According to PBEsol, the chromium titanium tungsten nitride CrTiWN3 [P3m1, #156] (remark: without LO-TO splitting) has a highest-frequency Γ mode without LO–TO splitting of 645 1/cm.
At the HSE06 level, NaAgHgGeSSe3 [P1, #1] ((010)-plane biaxial strain: -2%) shows a calculated band gap Eg of 1.22 eV.
At the rVV10 level, Ag2CS3 [P21/m, #11] shows a volume of 20.9 Å^3/atom.
According to mTASK, SrMgPCl [P3m1, #156] has a me* of 0.55 m0.
At the MACE-MPA-0 (machine-learned potential) level, wurtzite CdO (remark: without LO-TO splitting) shows a highest-frequency Γ mode without LO–TO splitting of 422 1/cm. As measured, CdO (rocksalt, Fm-3m) has a highest zone-centre phonon of 262 cm⁻¹ (infrared measurements).
According to rSCAN, GaP3 [R-3m] has an electronic DOS in a window of about ±0.2 eV centered on the Fermi energy of 0.117 states/eV per atom.
According to r²SCAN+D4, matlockite-type BaFCl [P4/nmm] has a calculated band gap Eg of 5.94 eV.
At the HISS+SOC level, Ta2NbCN2 [Pm, #6] shows an electronic DOS in a window of about ±0.2 eV centered on the Fermi energy of 0.162 states/eV per atom.
According to WC, the Ta-Zn-Al compound TaZnAl2 [I-4m2, #119] has an electronic DOS in a window of about ±0.2 eV centered on the Fermi energy of 0.348 states/eV per atom and a mean Fermi velocity ⟨vF⟩ of 5.441 10⁵ m/s.
According to r2SCAN, the sodium lithium selenide Na3LiSe2 [P-4m2, #115] has a mass density of 2.693 g cm⁻³, an average nearest-neighbor distance of 2.845 angstrom, a length of lattice vector a of 4.670 angstrom, a unit-cell parameter c of 6.612 angstrom and a ⟨d⟩ from the Se site to its 8 NNs of 2.861 angstrom.
At the LDA level, SnSTe [P63mc, #186] shows an electronic DOS in a window of about ±0.2 eV centered on the Fermi energy of 0.345 states/eV per atom.
According to optB88-vdW, SiGe [I212121] has a calculated band gap Eg of 0.51 eV. Experiment gives Si0.5Ge0.5 (alloy, amorphous) an optical gap of 1.43 eV (film, hydrogenated a-Si,Ge:H, about 50 at.% Ge, magnetron sputtered, Tauc plot).
According to HSEsol+SOC, Ta3In [Pm-3n] (at 6 GPa) (remark: doubtful) has a lowest ω_opt(Γ) (< 0 if imaginary) of 18.33 1/cm.
According to HSE06, Ag2CdSiSe4 [I-42m, #121] (-0.5% [001] uniaxial strain) has a length of lattice vector a of 5.853 angstrom, a unit-cell parameter c of 12.10 angstrom, a mass density of 5.385 g cm⁻³, an average nearest-neighbor distance of 2.431 angstrom, a smallest first-neighbour distance of selenium of 2.290 angstrom and a maximum distance from Se to its first-shell neighbors of 2.693 angstrom.
According to PBEsol, Mg3HfZr5N3 [Cm] (remark: doubtful) has an average nearest-neighbor distance of 2.468 angstrom, a length of lattice vector a of 5.614 angstrom and a unit-cell parameter c of 7.899 angstrom.
At the PBEsol level, BiSb5O8S [P1] shows a formation energy from the elements of -1.18 eV atom⁻¹.
At the PBEsol level, Rb2MgGeTe4 [I-42m, #121] (remark: doubtful) shows an ε(0) of 10.0.
At the LDA level, the Nb-Mo-Ru compound Nb2MoRu9 [P-3m1, #164] shows an electronic DOS in a window of about ±0.4 eV centered on the Fermi energy of 1.016 states/eV per atom.
At the r2SCAN level, the Au-Zn compound Au4Zn3 [I4/mmm, #139] shows a lowest ω_opt(Γ) (< 0 if imaginary) of 37.56 1/cm.
At the PBEsol level, the Y-Zn compound YZn2 [Imma, #74] shows an electronic DOS in a window of about ±0.4 eV centered on the Fermi energy of 0.686 states/eV per atom, a Voigt–Reuss–Hill shear modulus of 42.98 GPa, an E_VRH of 108.4 GPa, a highest phonon frequency at q = 0 for the cell used in the calculation of 206.1 1/cm, a VRH Poisson's ratio of 0.261 and an aggregate compressional wave velocity VP of 4.569 km/s.
According to vdW-DF2, SiBr4 [I-42m, #121] (remark: without LO-TO splitting) has a highest-frequency Γ mode without LO–TO splitting of 418 1/cm.
At the r2SCAN level, HfGe5N8 [I-4, #82] shows a mass density of 6.482 g cm⁻³, an average nearest-neighbor distance of 1.855 angstrom, a length of lattice vector a of 6.956 angstrom, a unit-cell parameter c of 6.922 angstrom, a Hf–neighbour distance averaged over the 8 closest atoms of 2.626 angstrom and a Ge–neighbour distance averaged over the 8 closest atoms of 2.533 angstrom.
According to GW (G₀W₀@r²SCAN), Rh4S3OCl4 [P3m1, #156] has a calculated band gap Eg of 1.77 eV.
According to SevenNet-l3i5 (machine-learned potential), the Ni-Zn-Ga-Al compound NiZnGaAl [F-43m, #216] has a lowest ω_opt(Γ) (< 0 if imaginary) of 105.0 1/cm.
According to LDA, the Sc-Ir-Co compound Sc2IrCo [Fm-3m, #225] has an electronic DOS in a window of about ±0.2 eV centered on the Fermi energy of 0.411 states/eV per atom, a mean Fermi velocity ⟨vF⟩ of 3.960 10⁵ m/s and a largest atomic spin magnetic moment of 0.000 μB.
According to r²SCAN-L, the tantalum titanium nitride Ta2TiN3 [P-62c, #190] has a formation energy from the elements of -1.44 eV atom⁻¹.
At the HSE06 level, Al2AsSb [R3m, #160] (+3% uniaxial deformation along [0001], cell otherwise fixed) shows a calculated minimum direct band gap of 0.982 eV.
At the PBEsol level, the cadmium mercury zinc selenide CdHgZnSe3 [Imm2, #44] (remark: doubtful: two programs disagree under PBEsol) shows an average lattice thermal conductivity at 300 K of 1.628 W/m·K and an orientation-averaged phonon thermal conductivity at 300 K for isotopically pure material of 1.642 W/m·K.
According to r2SCAN, In3B3As4Sb2 [P3m1] has a volume of 22.5 Å^3/atom.
At the r2SCAN level, the lanthanum yttrium oxide La3YO [Pm-3m, #221] (P = 2 GPa) shows a length of lattice vector a of 5.132 angstrom, a mass density of 6.408 g cm⁻³, an average nearest-neighbor distance of 2.779 angstrom, a smallest first-neighbour distance of oxygen of 2.566 angstrom, a maximum distance from O to its first-shell neighbors of 2.566 angstrom and a volumetric strain of -3.480 %.
According to r²SCAN+rVV10, GeTe [I4/m, #87] has a mass density of 4.850 g cm⁻³, an average nearest-neighbor distance of 2.724 angstrom, a length of lattice vector a of 11.82 angstrom, a unit-cell parameter c of 3.927 angstrom and a ⟨d⟩ from the Te site to its 3 NNs of 2.765 angstrom. Measurements on GeTe (rhombohedral, low-temperature, R3m) find a density of 6.2 g/cm³ (experimental density).
According to PBEsol, BeCdSeTe [Pmm2] (+1.5% biaxial strain in the (100) plane, other dimensions held) has a calculated minimum direct band gap of 0.822 eV.